First-principles data

compound  space group  system  method  average volume per atom [Å3/atom]  observed
Mo2Co2PtNi  P4/mmm, tetragonal  -  r2SCAN meta-GGA  13.0  -
Na2ScO6I  R-3  -  MACE-MPA-0 (machine-learned potential)  12.2  -
VP2  C2/m, monoclinic  -  r2SCAN+SOC  13.6  -
Ba2CaScSb2  P-4m2  -  vdW-DF3-opt1  33.6  -
Al3NPAs  P3m1, trigonal  [1-100] axis strained uniaxially by +1%  DFT (PBEsol)  17.6  -
HfGeO4  I41/amd, tetragonal  -  r2SCAN meta-GGA  11.5  HfGeO4 (I41/a): volume = 10.34 Å³/atom (diffraction)
ordered Hf0.5Zr0.5GeO4  Cm, monoclinic  -  SevenNet-l3i5 (machine-learned potential)  12.7  -
WNbS2Se2  Amm2  -  rVV10  20.7  -
TaVPt6  Cmmm, orthorhombic  under biaxial strain of +0.8% in the (001) plane  r2SCAN meta-GGA  15.4  -
CuCd2GaSe4  I-4, tetragonal  under biaxial strain of -2.4% in the (110) plane  SevenNet-l3i5 (machine-learned potential)  25.4  -
wurtzite InP  -  under biaxial strain of -2.4% in the (11-20) plane  Vashishta (force field)  25.2  unstrained InP (F-43m): volume = 25.41 Å³/atom (diffraction)
GaAlP2  I-42d  -  BLYP  21.7  -